Simulation summary

| formula | symmetry | measured | method | average volume per atom [A^3/atom] |
|---|---|---|---|---|
| Be6CuNi | P-6m2, No. 187 | - | PBE | 9 |
| Br2ITl3 | P4/mmm, No. 123 | - | r2SCAN+rVV10 | 33 |
| defect chalcopyrite CdGa2S4 | - | volume 22.37 Å³/atom (diffraction) | PBEsol | 22 |
| K3La4Na3O9 | R3m, No. 160 | - | r2SCAN | 17 |
| CeNiGa2 | Cmcm | - | r2SCAN | 19 |
| Pd3Sc | P63/mmc, No. 194 | Pd3Sc (Pm-3m): volume 15.50 Å³/atom (diffraction) | r2SCAN | 16 |
| C8NiW9 | P-6m2, No. 187 | - | r2SCAN | 11 |
| CrHO2 | Cmc21, No. 36 | CrHO2 (Pmn21): volume 7.82 Å³/atom (diffraction) | r2SCAN+U+rVV10 | 9 |
| BrGaScY | P3m1, No. 156 | - | r2SCAN | 27 |
| Nb2Sn5 | C2/m | - | r2SCAN+rVV10 | 23 |
| triclinic B2Mg2O5 | - | volume 9.57 Å³/atom (diffraction) | r2SCAN | 9 |
| SnTi2 | P63/mmc, No. 194 | volume 17.81 Å³/atom (diffraction) | r2SCAN | 18 |
| I2Pb | R3m, No. 160 | I2Pb (R-3m): volume 41.84 Å³/atom (diffraction) | r2SCAN+rVV10 | 42 |
| CuGeMg | P4/nmm, No. 129 | - | PBE | 17 |
| Ca2Si12Th5 | P6/mmm, No. 191 | - | r2SCAN+rVV10 | 22 |
| hcp Y | P63/mmc, No. 194 | volume 33.18 Å³/atom (diffraction) | PBE | 33 |
| BaBeHP | P3m1, No. 156 | - | r2SCAN+rVV10 | 17 |
| AsF8Tl | P1, No. 1 | - | r2SCAN+rVV10 | 16 |
| AsBaSe3 | P21/c, No. 14 | - | r2SCAN+rVV10 | 30 |
| K2CdO2 | Pbcn | volume 19.20 Å³/atom (diffraction) | r2SCAN | 19 |
| Be2Si | Fm-3m, No. 225 | - | r2SCAN | 12 |
| B2Ir3Th | P6/mmm, No. 191 | volume 13.84 Å³/atom (diffraction) | LDA | 13 |
| ZnO | P4/nmm | ZnO (P63mc): volume 11.90 Å³/atom (293 K, diffraction) | r2SCAN+rVV10 | 11 |
| F6SnZn | R-3, No. 148 | volume 13.55 Å³/atom (diffraction) | r2SCAN+rVV10 | 13 |
| Ga8RhTi2 | P4/mmm, No. 123 | - | r2SCAN | 16 |
| F6InY | P21/m, No. 11 | - | r2SCAN+rVV10 | 12 |
| LaScMg2 | Fm-3m | - | r2SCAN | 27 |
| I-Cu2S4W | I-42m, No. 121 | - | r2SCAN+rVV10 | 21 |
| BaAg4S3 | P-1 | - | r2SCAN+rVV10 | 23 |
| Mg2PdRh2Sn4 | P3m1, No. 156 | - | r2SCAN | 21 |
| Si2V2YZr | P4mm, No. 99 | - | r2SCAN | 18 |
| InNi4Tm2Zn | Pmm2, No. 25 | - | PBEsol | 16 |